formula	measured	functional	cell volume per atom [Å^3/atom]
CsCl-type TiIr	TiIr (P4/mmm): volume 15.21 Å³/atom (diffraction)	AM05	14.6